Calculated properties

Formula & Symmetry & Case & Theory & Remark & Result & measured \\
\hline
CsScSe2O8 & P-3m1 & - & vdW-DF-cx & doubtful & hole mass (harmonic mean over directions) 3.123 m_e & - \\
Al4P2AsSb & P3m1 & - & PBEsol+D3 & - & volume 23 Å³/atom & - \\
AuPdTaMg & P4mm & - & PET-OMat-S (machine-learned potential) & - & elastic constant C44 73.68 GPa; Poisson's ratio (Hill average) 0.319; longitudinal speed of sound in a polycrystal 3.904 km/s; transverse speed of sound in a polycrystal 2.015 km/s; elastic Debye temperature 261.5 K & - \\
TiSc2As3 & P-3m1 & - & PBEsol & - & volume 19 Å³/atom & - \\
O2IF & Cc & - & HSE06+D3 & - & density 4.560 g/cm³; mean distance to the nearest neighbour 1.809 Å; lattice constant b 5.844 Å; lattice constant c 5.570 Å; β of the conventional cell 105.3 °; mean distance from the I site to its 2 nearest neighbours 1.776 Å & - \\
PbCa2O3 & P-3m1 & - & LDA+U & - & calculated smallest direct gap 2.206 eV & - \\
beta-oxygen & - & under 0.5 GPa pressure & TPSSh & - & magnetic moment 1.0 μB/atom & - \\
Hf3VFe8 & R3m & - & PET-OMat-S (machine-learned potential) & without LO-TO splitting & highest zone-center phonon 358 cm-1 & - \\
zirconium triselenide (ZrSe3) & P2_1/m & ε_biax = +3% in the (001) plane, all other strains zero & HSE03 & - & calculated band gap 1.2 eV & unstrained ZrSe3 (ZrSe3 type, P21/m): optical gap = 1.25 eV \\
InCu4Mn & F-43m & up-up-down-down spin configuration & LDA & doubtful & energy relative to the parallel start 48.57 meV per Mn atom & - \\
antiperovskite InSc3N & - & +2.4% biaxial strain parallel to (111) & HSE06 & - & calculated band gap 0.0 eV & - \\
GaSnNi4Ti2 & P4/mmm & - & PBEsol & - & density of states within about 0.2 eV of the Fermi level 0.871 states/eV per atom; shear modulus (Hill average) 51.98 GPa; Young's modulus (Hill average) 141.5 GPa; elastic constant C11 262.8 GPa; elastic constant C12 105.8 GPa; elastic constant C13 146.8 GPa & - \\
BiSb3S3Te3 & Pm & - & HSE06+D3(BJ) & - & calculated smallest direct gap 0.628 eV & - \\
bismuth oxyselenide (Bi2O2Se) & I4/mmm & uniaxial strain ε = -1.5% along [100] & PBEsol+D3(BJ) & doubtful: the result may have an error that comes from the set-up or the analysis & electron effective mass 0.16 m_e & unstrained Bi2O2Se (body-centred tetragonal, I4/mmm): electron mass = 0.14 m_e (single crystal, in the basal plane, 10 K, ARPES) \\
AlZn3ScO6 & R3m & under 3 GPa pressure & HSE06 & - & calculated smallest direct gap 3.930 eV & - \\
InHgCsF6 & P312 & - & SCAN & doubtful: it includes the strain energy of another functional's geometry & formation energy -2.4 eV/atom & - \\
CdZnK6H10 & I-42m & ε_biax = +2% in the (001) plane, all other strains zero & HSE06@PBE & - & calculated band gap 4.7 eV & - \\
Pb3PdPt2LaCa2 & Amm2 & - & HSE06 & - & volume 24 Å³/atom & - \\
CdPb4Te5 & C2/m & under 1.5 GPa pressure & GFN1-xTB (tight binding) & - & volume 29 Å³/atom & - \\
V4GaIn3O16 & C2 & - & PET-OMat-S (machine-learned potential) & - & volume 11 Å³/atom & - \\
CdIn6Ba2 & P-3m1 & - & MACE-MPA-0 (machine-learned potential) & without LO-TO splitting & highest zone-center phonon 116 cm-1 & - \\
Pd4MnTi3 & P4/mmm & - & r²SCAN & - & density of states within about 0.2 eV of the Fermi level 0.556 states/eV per atom & - \\
Al4CuCo & C2/m & - & LDA & - & density of states within about 0.2 eV of the Fermi level 0.316 states/eV per atom & - \\
Pt6CrSb & P4/mmm & - & r²SCAN & - & volume 16 Å³/atom & - \\